- Cs2TlCl5 (I4mm), +1.5% uniaxial strain along [110]: LDA me* 0.47 m_e
- Sb3Al2P3As2 (R3m, no. 160): PBEsol formation energy 0.0 eV/atom
- TiHfSe2Te2 (C2/m, no. 12): PBEsol+DMFT calculated bandgap energy 0.0 eV
- K2HgSiTe4 (P42/mcm), P-42m order with 0% unlike pairs: SevenNet-0 (machine-learned potential) shear sound speed (polycrystalline) 1.221 km/s, elastic Debye temperature θD 125.7 K
- 1T-HfTe2 (P-3m1, no. 164), -3.6% isotropic strain within the (0001) plane: rev-vdW-DF2 volume 29 Å3/atom
- Y2N (P6_3mc, no. 186): OFR2 (remark: doubtful: it includes the strain energy of another functional's geometry) formation energy -1.2 eV/atom
- CrSrS2 (P4/nmm, no. 129): r2SCAN magnetization M 1.0 Bohr magnetons per atom
- Ag3LiSc4 (P4/mmm, no. 123): HSE06 calculated bandgap energy 0.0 eV
- Ga2Fe (Fddd, no. 70): PBEsol+DMFT largest long-lived d-shell local moment in the paramagnetic state 0.153 μ_B, largest instantaneous d-shell magnetic moment 1.759 μ_B
- NiSe2 (P6_3/mmc, no. 194): r2SCAN+rVV10 volume 19 Å3/atom [experiment: NiSe2 (Pa-3): volume = 17.67 Å³/atom (diffraction)]
- Al3Cu7Ru2 (I-4m2, no. 119), +3% isotropic strain within the (001) plane: r2SCAN N(E) within ~0.4 eV of EF 0.393 states/eV per atom, DOS spin polarization near EF -6.99 %, max. atomic spin moment ms 0.696 μ_B, elastic strain energy 4.413 meV/atom, average in-plane stress (σxx + σyy)/2 (tensile > 0) 1.767 GPa
- TaLaPb2O6 (R-3, no. 148): MACE-MPA-0 (machine-learned potential) softest optical mode frequency at q = 0 (negative if unstable) 31.32 1/cm
- CBr4N2S3 (Pna2_1, no. 33): LDA hole effective mass mh* harmonically averaged over directions 3.074 m_e
- SnHf3S7Se (P3m1, no. 156): rev-vdW-DF2 median optical transition energy 4.089 eV, hole effective mass mh* harmonically averaged over directions 0.313 m_e
- NiSr3As2O9 (P-3m1, no. 164): r2SCAN+SOC magnetization M 0.1 Bohr magnetons per atom
- SeO2 (P42/mnm): optB88-vdW formation energy -0.3 eV/atom [experiment: SeO2 (P42/mbc): formation enthalpy = -226 kJ/mol]